Simulation summary

## hexagonal MoP in P-6m2
r2SCAN results
bulk modulus K: 233 GPa
expt.: bulk modulus 213 GPa (WC-type hexagonal, powder, 300 K, high-pressure synchrotron XRD)